{"formula": "In2GeHfO7", "sg": "Cm", "case": "-3% biaxial strain in the (001) plane", "xc": "MACE-MPA-0 (machine-learned potential)", "volume per atom [A^3/atom]": 14.2}
{"formula": "CaCdS2O8", "sg": "Amm2", "case": "+1.2% uniaxial strain along [100]", "xc": "DFT (PBEsol)", "me* [m0]": 0.52}
{"formula": "CdI2-type MgI₂", "case": "-0.8% biaxial strain in the (0001) plane", "xc": "r²SCAN+D3(BJ)", "lattice parameter a [angstrom]": 4.120, "unit cell dimension c [angstrom]": 6.933, "mass density [g/cc]": 4.530, "mean nearest-neighbour distance [angstrom]": 2.911, "shortest Mg–neighbor distance in the first coordination shell [angstrom]": 2.911, "longest Mg–neighbour distance in the first coordination sphere [angstrom]": 2.911, "observed": "unstrained MgI2 (hexagonal, P-3m1): a = 4.148, c = 6.894 Å, density 4.43 g/cm³"}
{"formula": "Ba2TiSbS6", "sg": "P-3m1", "xc": "PET-OMAD-S (machine-learned potential)", "lowest Γ-point phonon frequency excluding acoustic modes (imaginary reported as negative) [1/cm]": 19.34}
{"formula": "HfMgCu₂O₄", "sg": "P3̄m1", "xc": "DFT (PBE)", "volume per atom [A^3/atom]": 13.3}
{"formula": "LaCo2C2", "sg": "I4/mmm", "xc": "SevenNet-l3i5 (machine-learned potential)", "volume per atom [A^3/atom]": 12.5}
{"formula": "tetragonal ZrO₂", "xc": "DFT (PBE)", "computed band gap [eV]": 4.04, "observed": "band gap 5.8 eV (tetragonal)"}
{"formula": "AgMnAsS3", "sg": "Cc", "case": "on the lattice of AgHgAsS3", "xc": "DFT (PBE)", "largest on-site spin moment [μ_B]": 4.244}
{"formula": "GaB7P8", "sg": "Pmm2", "xc": "HSE06@PBE", "computed direct gap Eg,dir [eV]": 1.150}
{"formula": "SnSb₂Te₄", "case": "atomically thin sheet, +0.8% biaxial strain in its plane", "xc": "DFT (r2SCAN)", "CBM depth below vacuum [eV]": 4.37}
{"formula": "CaCuO2", "sg": "P4/mmm", "xc": "DFT (PBEsol)", "DOS near EF (about ±0.2 eV) [states/eV per atom]": 0.174, "⟨vF⟩ [10⁵ m/s]": 6.730}
{"formula": "Ni₂Co₂SiGe₃", "sg": "Pm", "xc": "DFT (PBEsol)", "DOS near EF (about ±0.2 eV) [states/eV per atom]": 0.370}
{"formula": "Pb₇S₆Se", "sg": "C2/m", "case": "-1% uniaxial strain along [001]", "xc": "mBJ", "remark": "doubtful", "hole effective mass (harmonic mean over directions) [m0]": 0.184}
{"formula": "Mg", "sg": "Fm-3m", "xc": "DFT (r2SCAN)", "bulk elastic modulus [GPa]": 39, "observed": "Mg (P63/mmc): bulk modulus 35.4 GPa (isothermal)"}
{"formula": "AlCo₂Ti", "sg": "P4/mmm", "case": "-3% uniaxial strain along [001]", "xc": "RPBE", "net spin moment [μB/atom]": 0.24, "observed": "unstrained AlCo2Ti (Fm-3m): saturation moment per atom 0.177 μB (at 4.2 or 5 K)"}
{"formula": "Sc₂Se₂Te", "case": "atomically thin sheet, +3.6% biaxial strain in its plane", "xc": "HSEsol", "CBM depth below vacuum [eV]": 4.38}
{"formula": "Ti₂Zr₂HfN₅", "sg": "R3m", "case": "+0.8% biaxial strain in the (0001) plane", "xc": "DFT (r2SCAN)", "computed band gap [eV]": 0.00}
{"formula": "Ni₄N", "sg": "P4̄3m", "xc": "MACE-MPA-0 (machine-learned potential)", "bulk elastic modulus [GPa]": 169}
{"formula": "Ge₃SiO₈", "sg": "R3̄", "case": "+2.4% biaxial strain in the (0001) plane", "xc": "DFT (PBEsol)", "E(ε) − E(0) [meV per atom]": 15.89, "average in-plane stress (tensile positive) [GPa]": 12.55}
{"formula": "AgLaSb₂", "sg": "P4/nmm", "case": "-2.4% biaxial strain in the (100) plane", "xc": "DFT (r2SCAN)", "unit cell dimension c [angstrom]": 10.79, "mass density [g/cc]": 7.821, "mean nearest-neighbour distance [angstrom]": 3.011, "shortest Sb–neighbor distance in the first coordination shell [angstrom]": 2.840, "longest Sb–neighbour distance in the first coordination sphere [angstrom]": 3.410, "out-of-plane strain normal to (100) [%]": 1.840, "observed": "unstrained AgLaSb2 (tetragonal layered, P4/nmm): a = 4.394, c = 10.868 Å (single crystal, 240 K, single-crystal X-ray diffraction)"}
{"formula": "ZnCd₃Te₄", "sg": "Cm", "case": "-1.5% biaxial strain in the (001) plane", "xc": "DFT (r2SCAN)", "me* [m0]": 0.10}
{"formula": "Ca₂PCl", "sg": "P3m1", "xc": "DFT (PBEsol)", "remark": "without LO-TO splitting", "top zone-centre optical mode [1/cm]": 270}
{"formula": "Mg4HfN4", "sg": "P-43m", "xc": "HSEsol", "computed band gap [eV]": 3.40}
{"formula": "ZrWTe8", "sg": "P422", "case": "+2.4% biaxial strain in the (001) plane", "xc": "PET-MAD-S 1.6 (machine-learned potential)", "volume per atom [A^3/atom]": 32.3}
{"formula": "GaIn₂P₂Sb", "sg": "P3m1", "xc": "PET-OMAD-S (machine-learned potential)", "enthalpy of formation [eV atom⁻¹]": -0.11}
{"formula": "NiPtFe", "sg": "P3m1", "case": "+1% biaxial strain in the (0001) plane", "xc": "EAM (force field)", "E(ε) − E(0) [meV per atom]": 2.374, "average in-plane stress (tensile positive) [GPa]": 3.079}
{"formula": "AlIn", "sg": "Cmmm", "xc": "PET-OMAD-S (machine-learned potential)", "volume per atom [A^3/atom]": 21.5}
{"formula": "Sn", "sg": "I4/mmm", "xc": "DFT (PBE)", "bulk elastic modulus [GPa]": 32, "observed": "Sn (I41/amd): bulk modulus 54.2 GPa (isothermal)"}
{"formula": "MoWO₆", "case": "atomically thin sheet", "xc": "DFT (PBE)", "remark": "doubtful", "valence band maximum below the vacuum level [eV]": 8.01}
{"formula": "Cu₂ClI", "sg": "P3m1", "xc": "DFT (PBEsol)", "me* [m0]": 0.19}
{"formula": "MoWSe₄", "sg": "P6̄m2", "case": "+2.25% biaxial strain in the (0001) plane", "xc": "PBE+D3(BJ)", "computed direct gap Eg,dir [eV]": 1.110, "observed": "unstrained MoWSe4 (alloy, P63/mmc): smallest direct gap 1.56 eV (optical absorption at room temperature)"}
{"formula": "BN", "sg": "P6̄m2", "xc": "PET-OMAD-S (machine-learned potential)", "remark": "doubtful: it includes the strain energy of another functional's geometry", "ΔE (vs. P63/mmc phase) [meV per atom]": -5.34}